Rb$_2$AuSbI$_6$ [P4/mmm] was studied in PBEsol, where its volume per atom equals 41.0 Å³ per atom.
MgYAuPb [F$\bar{4}$3m] ((001) in-plane biaxial strain of +1%) was studied in PBE, where its volume per atom equals 23.7 Å³ per atom.
TiO2 [P3221] (+1.5% biaxial strain in the (0001) plane) was studied in rigid-ion Morse (force field), where its volume per atom equals 19.4 Å³ per atom. When unstrained TiO2 (P42/mnm) is measured, the volume is 10.41 Å³/atom (diffraction).
Ni$_5$Zn$_2$Al$_3$ [P4/mmm] was studied in PBE, where its volume per atom equals 12.1 Å³ per atom.
TaNbAs2 [Imm2] (+1.6% biaxial strain in the (100) plane) was studied in PBEsol, where its volume per atom equals 17.4 Å³ per atom.
Within PBEsol, NaFeF$_3$ [Cmcm] (ferromagnetic configuration) is found to have a volume per atom of 11.4 Å³ per atom. In experiments on NaFeF3 (Cmcm), the volume is 11.95 Å³/atom (300 K, diffraction).
Within revPBE+D3(BJ), SrFCl [P4/nmm] is found to have a volume per atom of 20.2 Å³ per atom. In experiments on SrFCl (P4/nmm), the volume is 19.74 Å³/atom (diffraction).
Ag$_3$Cu$_3$Sn$_2$ [Pm] ((001) in-plane biaxial strain of -1%) was studied in PBE, where its volume per atom equals 17.1 Å³ per atom.